Crystal  Symmetry  Case  Method  Calculated bandgap energy [eV]  expt.
orthorhombic Ni1 Sc3  #63  -4.5% biaxial strain in the (001) plane, other dimensions held  r2SCAN meta-GGA  0.00  -
wurtzite ZnTe  P63mc  +3% biaxial strain in the (11-20) plane, other dimensions held  HSE06 hybrid DFT  1.76  ZnTe (P63mc): band gap 2.3 eV (nanostructure, micro-photoluminescence of single nanowires at room temperature)
rhombohedral Co2 Mo2 Nb3  #166  -  HSE06 hybrid DFT  0.00  -
titanium dioxide(B)  #12  -  TPSS  2.86  band gap 3.0 eV (TiO2 (B), n-type)
rhombohedral Al2 In3 N2 P3  #160  -  HSE06 hybrid DFT  0.00  -
tetragonal Al5 Fe1 Re4  #123  -  DFT-LDA  0.00  -
monoclinic Ag2 Au1 Pd1 Sn6  #3  -  HSE06 hybrid DFT  0.00  -
rhombohedral Fe3 Ni5  #166  +1.6% biaxial strain in the (0001) plane  mBEEF  0.00  -